First-principles data

* ZrRhSb in F-43m: r²SCAN lattice constant a 6.297 Å, density 8.405 g/cm³, mean distance to the nearest neighbour 2.727 Å, mean distance from Sb to its 4 nearest neighbours 2.727 Å [experiment: a = 6.261 Å]
* intermetallic MoPt3Zn2 in P4/mmm: r²SCAN lattice constant a 2.784 Å, lattice constant c 11.23 Å, density 15.48 g/cm³, mean distance to the nearest neighbour 2.701 Å, mean distance from Mo to its 12 nearest neighbours 2.771 Å